DFT results

With r2SCAN meta-GGA, we obtain for NaO3 (space group P2_1) (under uniaxial strain of +1% in the [001] direction, other dimensions fixed) (remark: doubtful: the differences between the cells may be largely numerical noise or rounding; without LO-TO splitting) a top optical phonon of 1082 cm-1.
Calculations on TaS2IBr (space group P-1) with MACE-MPA-0+D3(BJ) (machine-learned potential) (remark: without LO-TO splitting) yield a top optical phonon of 541 cm-1.
Calculations on Pb2SnSSe2 (space group P-3m1) with r2SCAN meta-GGA (remark: without LO-TO splitting) yield a top optical phonon of 204 cm-1.
Calculations on RbInBr6 (space group P1) with HSE06 hybrid DFT (remark: without LO-TO splitting) yield a top optical phonon of 258 cm-1.
Calculations on NaCaAt3 (space group P63/mmc) (at 2 GPa) with GGA-PBEsol (remark: without LO-TO splitting) yield a top optical phonon of 265 cm-1.
Calculations on InAlO3 (space group R3m) (at a pressure of 12 GPa) with GGA-PBEsol (remark: without LO-TO splitting) yield a top optical phonon of 701 cm-1.
With HSE06 hybrid DFT, we obtain for Al4P3As (space group P-4m2) ((001) plane strained biaxially by +1%) (remark: without LO-TO splitting) a top optical phonon of 465 cm-1.
With r²SCAN+D3(BJ), we obtain for 1T-HfSe2 (shear strain of +1.2% between the [1-100] and [11-20] directions) (remark: without LO-TO splitting) a top optical phonon of 223 cm-1.
Calculations on MgNbGa2 (space group P4/mmm) with GGA-PBEsol (remark: without LO-TO splitting) yield a top optical phonon of 317 cm-1.
Calculations on Al4GaAs5 (space group Imm2) with GFN1-xTB (tight binding) (remark: without LO-TO splitting) yield a top optical phonon of 352 cm-1.
With MACE-MPA-0 (machine-learned potential), we obtain for FePtNi (space group I4mm) (remark: without LO-TO splitting) a top optical phonon of 246 cm-1.
Calculations on ScInS3 (space group P2_1/m) with HSE06+D3 (remark: without LO-TO splitting) yield a top optical phonon of 386 cm-1.
Calculations on AlAsO4 (space group I4_1md) with r2SCAN meta-GGA (remark: without LO-TO splitting) yield a top optical phonon of 875 cm-1.
Calculations on Al2O3 (space group R3m) with r2SCAN meta-GGA (remark: without LO-TO splitting) yield a top optical phonon of 876 cm-1. Measurements on Al2O3 (corundum, R-3c) find a highest zone-centre phonon of 751 cm⁻¹ (ceramic, Raman backscattering).
Calculations on VInO2 (space group R-3m) with HSE06 hybrid DFT (remark: doubtful: the cells may be in different spin or electronic states, so their differences needn't come from the stated change; without LO-TO splitting) yield a top optical phonon of 618 cm-1.
With HSEsol, we obtain for Cs2NaZnF6 (space group Fm-3m) (at a pressure of 8 GPa) (remark: without LO-TO splitting) a top optical phonon of 474 cm-1.
Calculations on Zr6HfAl (space group P-6m2) (on the lattice of Ti6HfAl) with r2SCAN meta-GGA (remark: without LO-TO splitting) yield a top optical phonon of 356 cm-1.
Calculations on Nb3CrC4 (space group Pm-3m) (+2% biaxial strain in the (001) plane, other dimensions held) with HSE06 hybrid DFT (remark: without LO-TO splitting) yield a top optical phonon of 622 cm-1.
Calculations on ZnHgS2 (space group Pmn21) with GGA-PBEsol (remark: without LO-TO splitting) yield a top optical phonon of 324 cm-1.
With PET-OMat-S+D3(BJ) (machine-learned potential), we obtain for Na2ThP2 (space group P-3m1) (remark: without LO-TO splitting) a top optical phonon of 263 cm-1.
Calculations on PbSi5 (space group Imm2) with r2SCAN meta-GGA (remark: without LO-TO splitting) yield a top optical phonon of 501 cm-1.
With HSE06 hybrid DFT, we obtain for RbICl2 (space group P6_3/mmc) (remark: without LO-TO splitting) a top optical phonon of 283 cm-1.
Calculations on BaGa4Zn3 (space group P4/mmm) with GGA-PBEsol (remark: without LO-TO splitting) yield a top optical phonon of 196 cm-1.
With r2SCAN meta-GGA, we obtain for Sn3Pb5 (space group P-43m) (remark: without LO-TO splitting) a top optical phonon of 141 cm-1.